Formula & Symmetry & Functional & Remark & Result & expt. \\
\hline
Mo1 Se4 Te2 W2 & P3m1, no. 156 & r²SCAN and r²SCAN+rVV10 & - & electronic dielectric constant 12.7; phonon contribution to the static permittivity 0.49; refractive index 3.56; double refraction 1.558; optical reflectivity at photon energies below E_g 0.315; electronic polarizability α_e 39.1 Å³ per formula unit & - \\
Co1 O14 S2 Sm2 Te2 & P-1, no. 2 & r²SCAN+U and HSE06 & - & electronic dielectric constant 3.17; phonon contribution to the static permittivity 5.06; refractive index 1.78; double refraction 0.105; optical reflectivity at photon energies below E_g 0.079; electronic polarizability α_e 29.7 Å³ per formula unit & - \\
ThCN & C2/m & HSE06 & - & electronic dielectric constant 6.08; refractive index 2.47; double refraction 0.131; optical reflectivity at photon energies below E_g 0.179; electronic polarizability α_e 7.64 Å³ per formula unit & - \\
Rb2CoSe2 & Ibam & HSE06 & - & electronic dielectric constant 4.03; refractive index 2.01; double refraction 0.245; optical reflectivity at photon energies below E_g 0.112; electronic polarizability α_e 18.6 Å³ per formula unit & - \\
YAlO3 & Pmc21 & HSE06 & - & electronic dielectric constant 3.57; refractive index 1.89; double refraction 0.042; optical reflectivity at photon energies below E_g 0.095; electronic polarizability α_e 6.02 Å³ per formula unit & YAlO3 (Pnma): refractive index = 1.95 (298 K, Ce-activated), size of the birefringence = 0.017 (single crystal, at 589 nm); YAlO3 (orthorhombic distorted perovskite (Pbnm), Pnma): electronic permittivity = 3.625 (single crystal, along b, 300 K, spectroscopic ellipsometry) \\
K4 O4 Pb1 & P-1, no. 2 & r²SCAN & - & electronic dielectric constant 2.91; phonon contribution to the static permittivity 4.75; refractive index 1.71; double refraction 0.030; optical reflectivity at photon energies below E_g 0.068; electronic polarizability α_e 17.4 Å³ per formula unit & - \\
Mg1 O6 Sn1 Y2 & R3, no. 146 & HSE06 & - & electronic dielectric constant 3.64; refractive index 1.91; double refraction 0.046; optical reflectivity at photon energies below E_g 0.097; electronic polarizability α_e 14.0 Å³ per formula unit & - \\
Ga1 Mg2 N4 P1 & Pmn21, no. 31 & HSE06 & - & electronic dielectric constant 4.22; refractive index 2.05; double refraction 0.106; optical reflectivity at photon energies below E_g 0.119; electronic polarizability α_e 10.9 Å³ per formula unit & - \\
Sr3ZnNb2O9 (strontium zinc niobate) & P-3m1, no. 164 & HSE06 & - & electronic dielectric constant 4.21; refractive index 2.05; double refraction 0.024; optical reflectivity at photon energies below E_g 0.119; electronic polarizability α_e 24.0 Å³ per formula unit & - \\
Ca3 Hf4 O12 Sr1 & Pm, no. 6 & HSE06 & - & electronic dielectric constant 3.86; refractive index 1.97; double refraction 0.013; optical reflectivity at photon energies below E_g 0.106; electronic polarizability α_e 30.2 Å³ per formula unit & - \\
GeSi2Se6 & C2/c & r²SCAN and r²SCAN+rVV10 & - & electronic dielectric constant 6.73; phonon contribution to the static permittivity 2.59; refractive index 2.59; double refraction 0.203; optical reflectivity at photon energies below E_g 0.197; electronic polarizability α_e 36.6 Å³ per formula unit & - \\
BaSm2PdO5 & P4/mbm & HSE06 & - & electronic dielectric constant 4.72; refractive index 2.17; double refraction 0.090; optical reflectivity at photon energies below E_g 0.137; electronic polarizability α_e 17.3 Å³ per formula unit & - \\
Ba1 Mn1 O8 S2 & P321, no. 150 & r²SCAN+U and HSE06 & - & electronic dielectric constant 2.56; phonon contribution to the static permittivity 5.00; refractive index 1.60; double refraction 0.007; optical reflectivity at photon energies below E_g 0.053; electronic polarizability α_e 14.1 Å³ per formula unit & - \\
B2 Ca1 Fe2 O7 & R32, no. 155 & HSE06 & - & electronic dielectric constant 2.91; refractive index 1.71; double refraction 0.086; optical reflectivity at photon energies below E_g 0.068; electronic polarizability α_e 15.9 Å³ per formula unit & - \\
RbSbF6 (rubidium hexafluoroantimonate) & R-3, no. 148 & r²SCAN & - & electronic dielectric constant 2.01; phonon contribution to the static permittivity 2.85; refractive index 1.42; double refraction 0.012; optical reflectivity at photon energies below E_g 0.030; electronic polarizability α_e 7.76 Å³ per formula unit & - \\
α-V2O5 & Pmmn & HSE06 & - & electronic dielectric constant 4.71; refractive index 2.17; double refraction 0.411; optical reflectivity at photon energies below E_g 0.136; electronic polarizability α_e 11.4 Å³ per formula unit & electronic permittivity = 4, refractive index = 2.42 \\
layered perovskite strontium pyroniobate & Cmc21, no. 36 & HSE06 & - & electronic dielectric constant 4.10; refractive index 2.03; double refraction 0.104; optical reflectivity at photon energies below E_g 0.115; electronic polarizability α_e 18.5 Å³ per formula unit & refractive index = 2.17 (at 589 nm, greatest principal value) \\
Co1 Mo1 O6 Sr2 & C2/m, no. 12 & r²SCAN+U and HSE06 & - & electronic dielectric constant 4.85; phonon contribution to the static permittivity 18.8; refractive index 2.20; double refraction 0.019; optical reflectivity at photon energies below E_g 0.141; electronic polarizability α_e 16.6 Å³ per formula unit & - \\
La3 O8 Re1 & Cmcm, no. 63 & r²SCAN & has imaginary modes & electronic dielectric constant 5.22; refractive index 2.28; double refraction 0.051; optical reflectivity at photon energies below E_g 0.153; electronic polarizability α_e 23.5 Å³ per formula unit; highest longitudinal-optic (LO) polar mode frequency 840 cm^-1 & - \\
LiMnAsO4 (lithium manganese arsenate) & Pnma, no. 62 & HSE06 & - & electronic dielectric constant 3.07; refractive index 1.75; double refraction 0.015; optical reflectivity at photon energies below E_g 0.075; electronic polarizability α_e 7.93 Å³ per formula unit & - \\
Fe1 O8 P2 Sb1 & P21/m, no. 11 & r²SCAN+U+rVV10 and HSE06 & - & electronic dielectric constant 3.65; phonon contribution to the static permittivity 11.0; refractive index 1.91; double refraction 0.191; optical reflectivity at photon energies below E_g 0.098; electronic polarizability α_e 16.7 Å³ per formula unit & - \\
Ba2 K1 O15 P5 & Pc, no. 7 & r²SCAN & - & electronic dielectric constant 2.50; phonon contribution to the static permittivity 4.54; refractive index 1.58; double refraction 0.015; optical reflectivity at photon energies below E_g 0.051; electronic polarizability α_e 27.3 Å³ per formula unit & - \\
N2 Sc4 Se3 & C2/m, no. 12 & r²SCAN & - & electronic dielectric constant 7.61; phonon contribution to the static permittivity 11.4; refractive index 2.76; double refraction 0.145; optical reflectivity at photon energies below E_g 0.219; electronic polarizability α_e 28.2 Å³ per formula unit & - \\
double perovskite La2CoRuO6 & - & r²SCAN+U and HSE06 & - & electronic dielectric constant 5.46; phonon contribution to the static permittivity 15.8; refractive index 2.34; double refraction 0.046; optical reflectivity at photon energies below E_g 0.161; electronic polarizability α_e 17.9 Å³ per formula unit & - \\
phoenicochroite (dilead chromate oxide) & - & r²SCAN & - & electronic dielectric constant 4.92; phonon contribution to the static permittivity 20.2; refractive index 2.22; double refraction 0.153; optical reflectivity at photon energies below E_g 0.143; electronic polarizability α_e 17.6 Å³ per formula unit & refractive index = 2.38 (phoenicochroite, single crystal, at 589 nm, middle principal value) \\
α-Zr2N2S & - & r²SCAN & - & electronic dielectric constant 8.57; phonon contribution to the static permittivity 15.4; refractive index 2.93; double refraction 0.031; optical reflectivity at photon energies below E_g 0.241; electronic polarizability α_e 12.5 Å³ per formula unit & - \\
Cu3 O12 Sr1 Zr4 & Im-3, no. 204 & r²SCAN and HSE06 & - & electronic dielectric constant 4.60; phonon contribution to the static permittivity 20.7; refractive index 2.15; double refraction 0.000; optical reflectivity at photon energies below E_g 0.133; electronic polarizability α_e 30.9 Å³ per formula unit & - \\
Au1 Ca1 O2 & C2/m, no. 12 & HSE06 & - & electronic dielectric constant 5.96; refractive index 2.44; double refraction 0.580; optical reflectivity at photon energies below E_g 0.175; electronic polarizability α_e 8.36 Å³ per formula unit & - \\
Co1 Ga1 Mn1 Ta1 & F-43m, no. 216 & r²SCAN & - & electronic dielectric constant 35.1; phonon contribution to the static permittivity 22.9; refractive index 5.93; double refraction 0.000; optical reflectivity at photon energies below E_g 0.506; electronic polarizability α_e 11.2 Å³ per formula unit & - \\
Be1 Se2 Zn1 & Pmn21, no. 31 & HSE06 & - & electronic dielectric constant 5.83; refractive index 2.41; double refraction 0.029; optical reflectivity at photon energies below E_g 0.172; electronic polarizability α_e 11.7 Å³ per formula unit & - \\
half-Heusler LiCdAs & F-43m, no. 216 & HSE06 & - & electronic dielectric constant 10.8; refractive index 3.28; double refraction 0.000; optical reflectivity at photon energies below E_g 0.284; electronic polarizability α_e 11.3 Å³ per formula unit & - \\
Bi1 F5 Sn1 & C2/c, no. 15 & r²SCAN & has imaginary modes & electronic dielectric constant 2.91; refractive index 1.70; double refraction 0.087; optical reflectivity at photon energies below E_g 0.068; electronic polarizability α_e 13.0 Å³ per formula unit; highest longitudinal-optic (LO) polar mode frequency 482 cm^-1 & - \\